{"compound": "CoSi (cobalt silicide)", "space_group": "Pnma", "system": "+1% uniaxial deformation along [010]", "method": "r²SCAN", "V/N [Å³ per atom]": 11.4}
{"compound": "In₂Ge₂O₇", "space_group": "P2₁/c", "experimental value": "In2Ge2O7 (C2/m): volume = 12.54 Å³/atom (diffraction)", "method": "MACE-MPA-0+D3(BJ) (machine-learned potential)", "V/N [Å³ per atom]": 13.1}
{"compound": "AuBiW₂O₈ (gold bismuth tungsten oxide)", "space_group": "P-1", "method": "HSE06", "V/N [Å³ per atom]": 14.0}
{"compound": "In₃Al₃N₅Sb", "space_group": "Cm", "method": "r²SCAN", "V/N [Å³ per atom]": 15.1}